First-principles data

Calculations on BaTaNO2 [Imma] with r2SCAN yield a theoretical density of 8.709 g/cm3, an average nearest-neighbor distance of 2.212 angstrom, an a-axis lattice constant of 5.817 angstrom, a cell parameter along the b axis of 8.173 angstrom, a c of 5.844 angstrom and a mean separation ⟨d⟩ between barium and its 12 closest neighbors of 2.907 angstrom.

With r2SCAN, we obtain for copper replacing manganese (Cu_Mn) in kieserite-type H2MnSeO5 (1 in 4) (remark: not the ground state) an a-axis lattice constant of 7.138 angstrom, a cell parameter along the b axis of 8.114 angstrom, a c of 7.788 angstrom, a ⟨dNN⟩ (dopant site, 6-fold coordination) of 2.124 angstrom and a relative change in mean atomic volume of -1.210 %.

Calculations on Rb2CaCl2I2 [I4/mmm] with PBEsol yield an elastic modulus C13 of 5.65 GPa, an elastic modulus C33 of 27.15 GPa, an elastic modulus C44 of 3.72 GPa, an isotropic Poisson ratio (VRH) of 0.293, a polycrystalline longitudinal elastic wave velocity vl of 2.817 km/s and a polycrystalline shear wave velocity of 1.523 km/s.

Calculations on the (010) surface of ScZr2P [Cmcm] (10.4 Å film) with HSE06 yield a work function Φ of 3.83 eV.

Calculations on Si3CSn2 [Cm] with PBEsol yield an electronic density of states near the Fermi level (within about 0.2 eV) of 0.097 states/eV per atom, a polycrystalline shear modulus in the Voigt-Reuss-Hill approximation of 51.24 GPa, a VRH Young's modulus of 128.7 GPa, an isotropic Poisson ratio (VRH) of 0.256, a polycrystalline longitudinal elastic wave velocity vl of 5.835 km/s and a polycrystalline shear wave velocity of 3.341 km/s.

Calculations on the V2Ti2O7(010) surface [P-1] (15.0 Å film) with r2SCAN yield an electron affinity of 5.21 eV.

Calculations on a neutral missing molybdenum atom (v_Mo) in MoNi6Al [P4/mmm] (32-atom cell, from the pure elements) with MACE-MPA-0 (machine-learned potential) yield an energy of formation of 1.36 eV.

With SOGGA, we obtain for neutral helium at an interstitial site (He_i) in Th3P4-type La3Te4 (28-atom cell, Te-rich) (remark: doubtful: it includes the strain energy of another functional's geometry) an energy of formation of 1.09 eV.

With PBEsol, we obtain for K2Cu2Si3C [I4mm] a cell volume per atom of 33.5 Å³/atom.

With OFR2, we obtain for a neutral missing antimony atom (v_Sb) in MnSnSb2O8 [Cmmm] (24-atom cell) (remark: not the ground state) an electronic density of states near the Fermi level (within about 0.4 eV) of 0.273 states/eV per atom, a degree of spin polarisation around EF of 65.09 %, a M_tot per cell of 5 μB and a maximum local spin moment of 2.601 μB.

Calculations on cadmium replacing gallium (Cd_Ga) in ordered In0.5Ga0.5Sn [P4/mmm] (1 in 8) with r2SCAN (remark: doubtful: the k-mesh, or the interpolation on it, may be too coarse) yield a ΔE_sub of 0.46 eV.

With PBEsol, we obtain for Ir substituting for Mg in MgLa2GeO6 [R-3] (1 in 4) a M_tot per cell of 1 μB and a maximum local spin moment of 0.534 μB.

Calculations on ScCoNiGe2 [I-4m2] with HSE06 (remark: doubtful: it includes the strain energy of another functional's geometry) yield a formation energy per atom of -0.58 eV per atom.

With PBEsol, we obtain for the Pd2Au2Ag3(110) surface [C2/m] (3.7 Å film) a work function Φ of 4.80 eV.

With r2SCAN+D3(BJ), we obtain for ordered SnS0.5Se1.5 [Cm] a hole eff. mass (directional harmonic avg.) of 0.492 m_e.

Calculations on the Nb4N5(100) surface [I4/m] (13.7 Å film) with HISS+SOC yield an electronic density of states near the Fermi level (within about 0.2 eV) of 0.213 states/eV per atom.

Calculations on the RbVO3(010) surface [Pbcm] (17.0 Å film) with HSE06 yield a theoretical band-gap energy of 4.40 eV. As measured, bulk RbVO3 (Pbcm) has a band gap of 3.1 eV (powder, 295 K, diffuse reflectance).

With PET-MAD-S 1.6 (machine-learned potential), we obtain for CaRuC [P4/nmm] a polycrystalline shear modulus in the Voigt-Reuss-Hill approximation of 38.81 GPa, a VRH Young's modulus of 98.70 GPa, an elastic modulus C11 of 196.7 GPa, an elastic modulus C12 of 77.73 GPa, an elastic modulus C13 of 27.52 GPa and an elastic modulus C33 of 78.16 GPa.

Calculations on ScAgCuAl [F-43m] with r2SCAN yield an electronic density of states near the Fermi level (within about 0.4 eV) of 0.377 states/eV per atom.

With HSE06, we obtain for the CoGaGe(110) surface [F-43m] (11.8 Å film) a work function Φ of 4.68 eV.

With vdW-DF-cx, we obtain for the Ag2Cu3(101) surface [P4/nmm] (11.3 Å film) a work function Φ of 4.26 eV.

With HSE06, we obtain for a (110) surface slab of NiAl5 (about 8 Å thick, with Co for the outermost Al) a magnetization M of 0.71 μB per atom.

With MS0, we obtain for MgHf2In [P4/mmm] an electronic density of states near the Fermi level (within about 0.4 eV) of 0.799 states/eV per atom.

Calculations on vanadium replacing aluminum in rhombohedral perovskite BiAlO3 (25% V) with HSE06 yield a M_tot per cell of 2 μB and a maximum local spin moment of 1.880 μB.

With r2SCAN+rVV10, we obtain for iridium replacing zirconium (Ir_Zr) in 1T-ZrTe2 (1 in 9) an a-axis lattice constant of 3.941 angstrom, a c of 6.748 angstrom, a ⟨dNN⟩ (dopant site, 6-fold coordination) of 2.743 angstrom and a relative change in mean atomic volume of -1.761 %.

With WC, we obtain for MnFe3PtNi3 [P4mm] (remark: doubtful: it includes the strain energy of another functional's geometry) a formation energy per atom of -0.04 eV per atom.

With GW (G₀W₀@PBEsol), we obtain for the Mg2HgS3(010) surface [Fdd2] (6.1 Å film) a theoretical direct band gap of 4.347 eV.

With HSE06, we obtain for the FeGeO3 clinopyroxene(001) surface [C2/c] (10.0 Å film) a VBM depth below vacuum of 5.94 eV.

With r2SCAN+D3(BJ), we obtain for Bi substituting for Se (next to 2 Ti and 1 Zr) in ZrTiSe4 [P2/m] (1 in 16) an electronic density of states near the Fermi level (within about 0.4 eV) of 0.331 states/eV per atom.

Calculations on P substituting for Sb in a sheet of GeSbTe3 (1 in 8) with r2SCAN+SOC yield a work function Φ of 4.94 eV.

Calculations on the (001) surface of LaSn [Cmcm] (13.2 Å film) with r2SCAN yield a work function Φ of 3.08 eV.

With PET-OMat-S (machine-learned potential), we obtain for hexagonal HoH3O3 a cell volume per atom of 8.7 Å³/atom. In the lab, it shows a volume of 8.63 Å³/atom (diffraction).